DFT results

1. ordered W₀.₅Mo₁.₅N [Imm2], (100) surface plane, 4.2 Å film: MACE-MPA-0 (machine-learned potential) surface energy per unit area 2.02 J/m²
2. AgCuIn4 [I422], (100) surface, 6.8 Å film: PET-MAD-S 1.6 (machine-learned potential) surface energy per unit area 0.57 J/m²
3. In₂AlN₃ [P3m1]: PBEsol calculated widest gap in the density of states around EF 0.295 eV, calculated HOMO-LUMO energy gap ΔEHL 0.295 eV
4. WAlN₂ [P3m1]: PBE density of states within about 0.2 eV of the Fermi energy 0.680 states/eV per atom, Fermi-surface average of vF 2.386 10⁵ m/s
5. Cs₆Cu₂SO [P3̄m1]: r²SCAN hole eff. mass (directional harmonic avg.) 1.548 mₑ
6. RuGeS [Pmn2₁], (100) surface plane, 7.4 Å film: WC (remark: doubtful: it includes the strain energy of another functional's geometry) surface energy per unit area 1.56 J/m²
7. α-iron(III) oxide: CHGNet 0.3.0 (machine-learned potential) atomic volume 10.7 Å3/atom; vs observed: volume = 10.06 Å³/atom (diffraction)
8. Ta3NbS8 [P-3m1]: rVV10 density of states within about 0.4 eV of the Fermi energy 0.506 states/eV per atom